Simulation summary

calcium zirconate (P4mm), on the lattice of PbZrO3 by HSE06@PBE => computed band gap 5.11 eV
MgCdTe2 (P3m1) by PBE0@PBE => computed band gap 2.63 eV
MnSe (R-3m), +1.5% biaxial strain in the (0001) plane by GGA-PBEsol => computed band gap 0.50 eV; vs measured: unstrained MnSe (NaCl type, Fm-3m): band gap 2.5 eV
ZnBi2SnO6 (Cm) by BLYP => computed band gap 1.72 eV
MgAu₂Al (P6₃/mmc) by GGA-PBE => computed band gap 0.00 eV
molybdenum disulfide, atomically thin sheet, +1% biaxial strain in its plane by GGA-PBEsol => computed band gap 0.00 eV
YLuO₃ (R3c), +1.5% uniaxial strain along [11-20], other dimensions held by PBE0 => computed band gap 6.65 eV
ordered In₀.₅Al₀.₅Sb (P-4m2), +1.5% biaxial strain in the (001) plane by optB86b-vdW => computed band gap 0.46 eV
TaSiC₂ (P3m1), +2.25% uniaxial strain along [0001] by GGA-PBE => computed band gap 0.00 eV
beta-cristobalite silica (Fd-3m), +2.4% uniaxial strain along [111] by GW (G0W0@PBE) => computed band gap 8.34 eV; vs measured: unstrained SiO2 (α-quartz, P3121): band gap 8.9 eV
Sc2InN3 (Immm) by HSE => computed band gap 2.25 eV
Sn₃S₂Se₄ (R3), at 0.5 GPa by HSE06@PBE => computed band gap 1.17 eV
ordered Mo₀.₅W₀.₅S₂ (P-6m2), +2% biaxial strain in the (0001) plane by optB88-vdW => computed band gap 0.54 eV; vs measured: unstrained Mo0.5W0.5S2 (alloy, P63/mmc): band gap 1.4 eV (photoluminescence at ambient conditions)
β-tellurium trioxide, -4.5% biaxial strain in the (0001) plane, other dimensions held by HSE06@PBE => computed band gap 3.08 eV; vs measured: unstrained TeO3 (R-3c): optical gap 3.1 eV (at an unstated temperature, by diffuse reflectance)
HfTaN (Pm) by GGA-PBEsol => computed band gap 0.00 eV
cubic calcium titanate (Pm-3m) by AM05 => computed band gap 1.83 eV; vs measured: CaTiO3 (Pnma): band gap 3.4 eV